Calculated properties

## cubic tantalum nitride
WC results
DOS within ~0.2 eV of EF: 0.426 states/eV per atom

## Ta2RuIrO8 [Cmmm]
SevenNet-0 (machine-learned potential) results
bulk modulus: 226 GPa

## Hf2TiC3 [Immm]
PBEsol results
crystal density: 10.61 g/cc
average nearest-neighbor distance: 2.235 Å
cell parameter a: 3.192 Å
b: 4.521 Å
c-axis length: 9.562 Å
⟨d⟩ from the Ti site to its 6 NNs: 2.232 Å

## W2Mo3 [C2/m], +2% uniaxial strain along [001], other dimensions held
r2SCAN results
average nearest-neighbor distance: 2.743 Å
shortest Mo nearest-neighbour distance: 2.742 Å
longest Mo bond length in the first coordination shell: 2.796 Å

## HfTa4C5 [C2/m]
PET-OMAD-S (machine-learned potential) results
volume: 11.2 Å³/atom

## PdPt2Ni9 [Cmmm]
PET-OMat-S (machine-learned potential) results
volume: 12.1 Å³/atom

## TaTiN2 [P-6m2]
BLYP results
magnetic moment per atom: 0.00 μ_B/atom

## α-aluminum fluoride
LDA results
theoretical min. direct gap: 8.077 eV
experiment: band gap = 11.0 eV (approximate value)

## BaZrAu4Al4 [P4mm], at p = 4 GPa
MACE-MPA-0 (machine-learned potential) results
volume: 19.9 Å³/atom

## wurtzite beryllium telluride [P6_3mc], -3.6% (0001) biaxial strain
LDA results
remark: without LO-TO splitting
highest Γ-point phonon frequency: 545 1/cm
experiment: BeTe (F-43m): highest zone-centre phonon = 461 cm⁻¹ (film, Raman scattering)

## CoPtAgAl [P4mm]
PBE results
bulk modulus: 131 GPa

## VNb5N6 [P-6m2], +2% biaxial strain in the (11-20) plane
PBE results
volume: 10.7 Å³/atom

## LaYAl2O6 [R32]
PBE results
lowest q = 0 optical phonon frequency ν_opt (minus sign if imaginary): -83.98 1/cm

## AuCd-type MoIr, ε_[010] = -1%, uniaxial
PBEsol results
DOS within ~0.2 eV of EF: 0.676 states/eV per atom
average Fermi velocity: 5.744 10⁵ m/s
E_strain: 2.741 meV atom⁻¹
axial stress under uniaxial loading (tensile positive): -6.255 GPa

## Cu2AuAl [Fm-3m], at p = 2.5 GPa
PBE results
volume: 13.9 Å³/atom

## AgCuIn2Se2S2 [P-4], +0.8% (100) biaxial strain
PET-MAD-S 1.6 (machine-learned potential) results
volume: 24.6 Å³/atom

## alpha-tin [Fd-3m]
LAK results
volume: 38.1 Å³/atom
experiment: volume = 34.19 Å³/atom (diffraction)

## NiAs-type CrAs [P63/mmc]
WC results
remark: doubtful
average Fermi velocity: 3.815 10⁵ m/s

## HfPtS2Se2 [P2/m]
PBE+D3(BJ) results
lowest q = 0 optical phonon frequency ν_opt (minus sign if imaginary): -89.20 1/cm

## Pb2Hg3SeTe4 [Imm2]
PET-MAD-S 1.6 (machine-learned potential) results
formation energy per atom: -0.27 eV atom⁻¹

## Mo3ReS7Te [Cm], +1.5% (100) biaxial strain
PBE+D3(BJ) results
longest Mo bond length in the first coordination shell: 2.443 Å
out-of-plane strain ε⊥ for the (100) orientation: -0.768 %

## CdAlGaTe4 [I-4]
PBE results
formation energy per atom: -0.43 eV atom⁻¹

## InGaPAs [R3m], +2.4% biaxial (0001) strain at constant perpendicular cell length
PET-MAD-S 1.6 (machine-learned potential) results
remark: without LO-TO splitting
highest Γ-point phonon frequency: 309 1/cm

## Sn2SSe [Pmm2]
PBE+rVV10L results
volume: 26.1 Å³/atom